Computed values

DFT-r2SCAN run on RhCuAl4 (I422) finished: computed E_gap = 0.00 eV
rev-vdW-DF2 run on NbW3Se8 (Pmm2) finished: computed E_gap = 0.00 eV
HSE06@PBE run on Ga6Al2NP7 (Pm), +0.8% biaxial strain in the (100) plane finished: computed E_gap = 1.45 eV
DFT-PBE run on InAlO3 (R3c) finished: computed E_gap = 2.51 eV
HSEsol run on GeSb2Se4, 2D sheet (remark: doubtful: the step to a band edge, which was taken from another method's bands, may not hold here) finished: computed E_gap = 0.26 eV
DFT (LDA) run on CuGaAsBr (I212121), uniaxial strain ∥ [100]: -2.25% finished: computed E_gap = 0.00 eV
PBEsol0 run on ordered Si0.5Ge0.5 (P3m1), +1.6% biaxial strain parallel to (0001), zero out-of-plane strain finished: computed E_gap = 1.44 eV; vs experimental value: Si0.5Ge0.5 (alloy, amorphous): optical gap 1.45 eV (film, hydrogenated a-Si,Ge:H, about 50 at.% Ge, glow discharge, Tauc plot)
GW (G₀W₀@PBE) run on GaAl2PAs2 (P3m1), uniaxial strain ∥ [0001]: +0.75% finished: computed E_gap = 1.76 eV
HSE06@PBE run on CdZnTe2 (Pmn21) finished: computed E_gap = 1.46 eV
LAK run on BaO2 (Pnma) finished: computed E_gap = 4.10 eV
r2SCAN+rVV10 run on ordered Mo0.25W0.75S2 (Imm2), -2% isotropic strain within the (010) plane finished: computed E_gap = 1.17 eV; vs experimental value: Mo0.25W0.75S2 (alloy, P63/mmc): optical gap 1.9 eV (1 layer, reflectance contrast at room temperature)
LAK run on BaSrHfTiO6 (Pmmm) finished: computed E_gap = 2.98 eV